DFT results

[r2SCAN meta-GGA] Hf3Ru3Ge2Sb [P-62m]: volume = 17.1 Å³ per atom
[r²SCAN+rVV10] PdBr₂ [#12]: density = 5.51 g/cm³, energy above competing phases = 34 meV/atom, cohesive energy = 2.84 eV/atom [measured: PdBr2 (P21/c): density 5.17 g/cm³ (289 K), cohesive energy 2.47 eV per atom (heats of formation)]
[r²SCAN+U] Ra₂VNF₆ [#65]: computed band gap = 2.62 eV
[r2SCAN meta-GGA] Al₃BO₆ [#4]: bulk modulus = 228 GPa
[r²SCAN+rVV10] CsCaBi [#63]: net magnetic moment = 0.00 μB per atom
[r2SCAN meta-GGA] GdCoIr2B2 [Cmmm] (remark: the magnetic order is undecided): largest atomic moment = 7.11 μB, magnetisation = 0.00 T, size of the spin polarisation at Fermi level = 0.0 %
[LAK] Na₃P [#225]: density = 2.07 g/cm³ [measured: Na3P (hexagonal, P63/mmc): density 1.74 g/cm³ (calculated density)]
[r2SCAN meta-GGA] CsLiNb₂O₆ [#147]: volume = 17.0 Å³ per atom
[PBEsol+DMFT at 600 K, paramagnetic] Co₂Se₂ICl [#25]: mass enhancement by DMFT = 1.4, electronic heat capacity coefficient γ by DMFT, per formula unit = 6.5 mJ/(mol K²), largest instantaneous local moment along one axis by DMFT = 1.37 μB, paramagnet's largest lasting local moment along one axis by DMFT = 0.2 μB, paramagnet's gap by DMFT = 0.0 eV
[DFT (PBE)] K2LiAlF6 [P63mc]: formation energy = -3.19 eV per atom
[r²SCAN with spin-orbit coupling, self-consistent] BaMgMnBi₂ [#164]: self-consistent anisotropy constant K in r2SCAN = -1.44 MJ/m³, self-consistent anisotropy energy per magnetic atom in r2SCAN = -1.498 meV
[r2SCAN meta-GGA] Zr₃Ni₂S₂ [#139]: volume = 16.7 Å³ per atom
[r2SCAN meta-GGA] NiZr4S8 [C2/m]: formation energy = -1.67 eV per atom
[r²SCAN+rVV10] Cu₃(TeO₃)₂Br₂ [#12]: formation energy = -0.86 eV per atom
[r²SCAN+rVV10] MgSi(OH)₆ [#146]: formation energy = -1.77 eV per atom
[r2SCAN meta-GGA] BiPt₄Te₃ [#44]: bulk modulus = 120 GPa
[r2SCAN meta-GGA] EuNi₂ [#194]: shear modulus = 40 GPa, Young's modulus = 105 GPa
[DFT (PBE)] Co4N [Pm-3m]: density = 8.05 g/cm³, energy above competing phases = 92 meV/atom, cohesive energy = 4.98 eV/atom, states at Fermi level = 1.49 per eV per atom
[r2SCAN meta-GGA] CsVCl6 [F-43m]: net magnetic moment = 0.00 μB per atom
[r2SCAN meta-GGA] V₃Re₃FeSi [#160]: density = 12.64 g/cm³, cohesive energy = 6.10 eV/atom, states at Fermi level = 0.318 per eV per atom
[r2SCAN meta-GGA] Na₅Cr₂Nb₃O₁₀ [#160]: largest atomic moment = 2.41 μB, magnetisation = 0.00 T, lead of parallel spins over the best other order = -37.5 meV per magnetic atom
[r2SCAN meta-GGA] Li₄CrH₄O [#87]: largest atomic moment = 1.47 μB, magnetisation = 0.00 T, lead of parallel spins over the best other order = -142 meV per magnetic atom
[r2SCAN meta-GGA] MgCoGa₅ [#123]: volume = 15.9 Å³ per atom
[r²SCAN+U, with Eu²⁺ and U = 5 eV] EuBe₃Al₂O₇ [#8]: position of the lowest empty 4f level by r2SCAN+U = 12.5 eV, position of the highest filled 4f level by r2SCAN+U = 2.0 eV
[PBEsol, harmonic] NaLi4F5 [I4/m]: lowest optical phonon at Γ (negative if imaginary) by PBEsol = 108 cm⁻¹, highest phonon at Γ without the LO shift by PBEsol = 483 cm⁻¹, lowest phonon among the waves that double the cell (negative if imaginary) by PBEsol = 117 cm⁻¹, most imaginary phonon (negative, or 0 if there is none) by PBEsol = 0 cm⁻¹, top of the phonon spectrum by PBEsol = 603 cm⁻¹, mean phonon frequency by PBEsol = 283 cm⁻¹
[HSE06+D3] NOCl [#8]: formation energy = 0.04 eV per atom
[r²SCAN+rVV10] Ca2Mn3O8 [R-3m] (remark: the magnetic order is undecided): largest atomic moment = 2.54 μB, magnetisation = 0.70 T, lead of parallel spins over the best other order = 0.0 meV per magnetic atom [measured: Ca2Mn3O8 (C2/m): ordered moment 2.5 μB (for Mn, 4 K, neutron powder diffraction)]
[r2SCAN meta-GGA] BaCoO₂ [#152]: density = 5.72 g/cm³, energy above competing phases = 13 meV/atom, cohesive energy = 5.12 eV/atom
[r²SCAN+U] CdNiF₅ [#15]: computed band gap = 1.25 eV
[r²SCAN+rVV10] Be2(BO3)Br [R3]: volume = 14.1 Å³ per atom
[HSE06 hybrid DFT] CsRbBr₂ [#123]: computed band gap = 5.59 eV
[r²SCAN+U] LiMn(CO₃)₂ [#2]: volume = 9.3 Å³ per atom